When Ta3ZrSi3Ge (space group Pm) is calculated with PBEsol, the density of states within about 0.2 eV of the Fermi level is 0.532 states/eV per atom. We ran LDA on MnCO3 (space group P2/c) (spins up-up-down) and found that its largest spin moment on one atom is 4.084 μB and its energy relative to the parallel start is -26.05 meV per Mn atom. In the lab, MnCO3 (calcite, R-3c) shows an ordered moment of 5 μB (for Mn). When G-phase Al12Mn is calculated with MACE-MPA-0 (machine-learned potential), the volume is 15.7 Å³/atom. We ran PET-MAD-S 1.6+D3(BJ) (machine-learned potential) on PN2F5 (space group Immm) (remark: without LO-TO splitting) and found that its highest zone-center phonon is 2427 cm-1. We ran PBEsol on V2TiHfGe2 (space group Cmcm) and found that its formation energy is -0.63 eV/atom. When Bi8AuZnRh2 (space group I4/mmm) is calculated with PBEsol, the density is 11.39 g/cm³, the mean distance to the nearest neighbour is 2.904 Å, the lattice constant a is 6.752 Å, the lattice constant c is 13.69 Å and the mean distance from the Au site to its 8 nearest neighbours is 2.989 Å. When Co2VGe (space group Fm-3m) is calculated with HSE06, the magnetic moment is 0.75 μB/atom. We ran DD-r2SCANH on Ag3Na2RbP2 (space group R-3m) and found that its calculated band gap is 1.21 eV. When U3O8 (space group Cmmm) (ε_biax = +2.25% in the (010) plane) is calculated with PBEsol, the volume is 15.4 Å³/atom. Experimentally, unstrained U3O8 (C222) has a volume of 15.08 Å³/atom (diffraction). We ran MACE-MPA-0 (machine-learned potential) on AgNiCo3Nb (space group Cc) and found that its volume is 12.8 Å³/atom. We ran r2SCAN on CoFe2B2 (space group Immm) (at 15 GPa) and found that its magnetic moment is 1.00 μB/atom. We ran r2SCAN on Zn5CaAs4 (space group P-3m1) and found that its density is 5.640 g/cm³, its mean distance to the nearest neighbour is 2.588 Å, its lattice constant a is 4.076 Å, its lattice constant c is 13.64 Å and its mean distance from the Zn site to its first shell of neighbours is 2.606 Å. We ran MACE-MPA-0+D3(BJ) (machine-learned potential) on W2Ba3O9 (space group R-3m) and found that its volume is 14.6 Å³/atom. In experiments on W2Ba3O9 (R-3c), the volume is 14.80 Å³/atom (diffraction). We ran r2SCAN on Ir2FeV (space group Pmmm) (remark: doubtful) and found that its Poisson's ratio (Hill average) is 0.301, its longitudinal speed of sound in a polycrystal is 5.274 km/s, its transverse speed of sound in a polycrystal is 2.812 km/s and its elastic Debye temperature is 392.4 K. When wurtzite-derived Mg2SbN3 is calculated with HSE06, the calculated band gap is 2.75 eV. When GaZnPdPt (space group P4mm) is calculated with r2SCAN, the density of states within about 0.2 eV of the Fermi level is 0.262 states/eV per atom, the mean Fermi velocity is 8.802 10⁵ m/s, the shear modulus (Hill average) is 52.10 GPa, the Young's modulus (Hill average) is 142.3 GPa, the elastic constant C11 is 271.4 GPa and the elastic constant C12 is 111.2 GPa. We ran PET-OMat-S (machine-learned potential) on Fe (space group Fm-3m) (+0.5% uniaxial deformation along [111]) and found that its volume is 10.4 Å³/atom. Experiment gives unstrained Fe (Fm-3m) a volume of 11.58 Å³/atom (diffraction). We ran LDA on PtHf3S4Te4 (space group P2/m) (+3% (100) biaxial strain, out-of-plane dimension fixed) and found that its calculated band gap is 0.00 eV. We ran r2SCAN on Al5PAs3Sb (space group C2) (ordered, space group C2, 50% unlike pairs) and found that its volume is 23.6 Å³/atom. When C4N5S3 (space group P-1) (at 6 GPa) is calculated with BEEF-vdW, the density of states within about 0.4 eV of the Fermi level is 0.143 states/eV per atom. We ran HSE06 on InCd3 (space group Pm-3m) (+2.4% (001) biaxial strain, out-of-plane dimension fixed) and found that its calculated band gap is 0.00 eV. We ran r2SCAN on AuSrO2 (space group R-3m) and found that its lattice constant a is 3.914 Å, its lattice constant c is 17.98 Å, its density is 6.609 g/cm³ and its mean distance to the nearest neighbour is 2.062 Å. We ran PBEsol on Pt5Pd4Fe4 (space group I4/m) and found that its density is 14.82 g/cm³, its mean distance to the nearest neighbour is 2.614 Å, its lattice constant a is 9.710 Å, its lattice constant c is 3.861 Å and its mean distance from the Pt site to its 12 nearest neighbours is 2.707 Å. When thoreaulite (SnTa2O6) (+1% uniaxial deformation along [010]) is calculated with PBEsol, the energy relative to the unstrained cell is 0.563 meV/atom and the uniaxial stress, positive in tension is 1.415 GPa. When C30H15IN9 (space group P1) is calculated with PBEsol+D3(BJ), the largest spin moment on one atom is 0.034 μB. We ran PET-OMAD-S (machine-learned potential) on rock-salt InN (space group Fm-3m) and found that its volume is 12.6 Å³/atom. Experiment gives InN (P63mc) a volume of 15.39 Å³/atom (diffraction). We ran PBEsol on CoIrTi4 (space group P4/mmm) and found that its density of states within about 0.2 eV of the Fermi level is 0.626 states/eV per atom and its spin polarisation near the Fermi level is 2.13 %. When HgEu3STe3 (space group R3m) is calculated with r2SCAN, the volume is 31.4 Å³/atom. We ran HSE06 on CoSr2Ge (space group R3m) (in the Sr2IrGe lattice) (remark: doubtful) and found that its mean Fermi velocity is 3.791 10⁵ m/s. We ran HSE06 on Sn2Hg2Se3Te (space group Amm2) (remark: doubtful: it includes the strain energy of another functional's geometry) and found that its formation energy is -0.15 eV/atom. We ran HSE06 on BiZnCsBr6 (space group P-31c) and found that its calculated band gap is 4.30 eV. We ran PBEsol on Co6Pd5Mn (space group Cmmm) and found that its volume is 12.5 Å³/atom.